We ran rMS-RPBEl on Ti3Co4Ag (space group R-3m, #166) and found that its volume is 13 Å³ per atom.

We ran DFT (PBEsol) on Cd4SSe2Te (space group I-42m) and found that its volume is 28 Å³ per atom.

We ran PET-OMat-S+D3(BJ) (machine-learned potential) on ZnN3 (space group P21/c, #14) and found that its volume is 13 Å³ per atom.

We ran PET-OMat-S (machine-learned potential) on Zr3InN (space group Pm-3m, #221) (uniaxial [001] strain of -3%) and found that its volume is 18 Å³ per atom.

When tetragonal rutile SnO2 is calculated with MACE-MPA-0 (machine-learned potential), the volume is 13 Å³ per atom. When it is measured, the volume is 11.91 Å³/atom (diffraction).

We ran r2SCAN meta-GGA on Zr5S4 (space group I4/m, #87) (under 5 GPa) and found that its volume is 20 Å³ per atom.

We ran EAM (force field) on Ti5TaCo6 (space group Cmmm, #65) and found that its volume is 14 Å³ per atom.

We ran DFT (PBEsol) on CoNiAl2 (space group P4/mmm) and found that its volume is 11 Å³ per atom.

We ran DFT (PBEsol) on Sc4In2GaN7 (space group I4mm, #107) (uniaxial [001] strain of +0.8%) and found that its volume is 11 Å³ per atom.

We ran PET-OMat-S (machine-learned potential) on Li4OBr2 (space group I4/mmm, #139) ((110) biaxial strain, ε = +1%) and found that its volume is 16 Å³ per atom.

When Ti3Ga (space group Cmcm, #63) is calculated with DFT-LDA, the volume is 15 Å³ per atom. As measured, Ti3Ga (P63/mmc) has a volume of 16.54 Å³/atom (diffraction).

When gamma-InSe ((10-10) biaxial strain, ε = +1.2%) is calculated with r2SCAN+D3(BJ), the volume is 30 Å³ per atom.

We ran rev-vdW-DF2 on Sb4O2S2TeSe (space group P-1) (P-1 order with 67% unlike pairs) and found that its volume is 24 Å³ per atom.

We ran LDA+SOC on Ti2PSb (space group P63/mmc, #194) (uniaxial [11-20] strain of +2%) and found that its volume is 17 Å³ per atom.

We ran r2SCAN meta-GGA on K5AgO2Se (space group P4/mmm, #123) and found that its volume is 28 Å³ per atom.

When ZrSnPt3Se10 (space group P3m1, #156) ((0001) biaxial strain, ε = +1.6%) is calculated with rVV10, the volume is 24 Å³ per atom.

We ran PET-OMAD-S (machine-learned potential) on ZnS (space group P3m1, #156) ((11-20) biaxial strain, ε = -2.4%) and found that its volume is 19 Å³ per atom. Experiment gives unstrained ZnS (16-layer polytype, P63mc) a volume of 19.78 Å³/atom (diffraction).

When V2ReS6 (space group Cm, #8) is calculated with HSE06+D3(BJ), the volume is 16 Å³ per atom.

We ran PET-MAD-S 1.6+D3(BJ) (machine-learned potential) on C11H17NO3 (space group P1) (at 2 GPa) and found that its volume is 7 Å³ per atom. When C11H17NO3 (P1) at ambient pressure is measured, the volume is 8.79 Å³/atom (150 K, diffraction).

We ran DFT (PBEsol) on V4Al (space group Fmmm) and found that its volume is 13 Å³ per atom.

When SrNiGe3 (space group I4mm) is calculated with PET-OMat-S (machine-learned potential), the volume is 19 Å³ per atom.

When Sc4TiCd5 (space group P4/mmm, #123) ((110) biaxial strain, ε = +1%) is calculated with PET-OMat-S (machine-learned potential), the volume is 22 Å³ per atom.

We ran DFT (PBEsol) on PuRuB4 (space group Cmmm, #65) (uniaxial [010] strain of +2%) (remark: not the ground state) and found that its volume is 10 Å³ per atom.

We ran DFT (PBEsol) on FePd4Zn (space group P4/mmm, #123) (remark: not the ground state) and found that its volume is 14 Å³ per atom.

When CaLa2O4 (space group Fd-3m) is calculated with SevenNet-0 (machine-learned potential), the volume is 19 Å³ per atom.

When AgCuHgGeSe4 (space group Ama2) is calculated with CHGNet 0.3.0 (machine-learned potential), the volume is 26 Å³ per atom.

When Ga2AlAs3 (space group I-4m2, #119) ((001) biaxial strain, ε = +1.2%) is calculated with PET-OMat-S (machine-learned potential), the volume is 24 Å³ per atom.

We ran DFT (PBEsol) on Ti4N3SO (space group Cm) (+1.6% biaxial strain in the (001) plane) and found that its volume is 12 Å³ per atom.

We ran r2SCAN meta-GGA on Au8Bi2Sb (space group C2/m) and found that its volume is 21 Å³ per atom.

When B11 TiAu ((110) biaxial strain, ε = +3%) is calculated with DFT (PBEsol), the volume is 17 Å³ per atom. Experimentally, unstrained TiAu (Pm-3m) has a volume of 17.23 Å³/atom (diffraction).

We ran DFT (PBEsol) on LaAlTiO5 (space group C2/c, #15) ((001) biaxial strain, ε = -3%) and found that its volume is 12 Å³ per atom.

We ran DFT (PBEsol) on Cs2H4AsPO8 (space group C2, #5) and found that its volume is 15 Å³ per atom.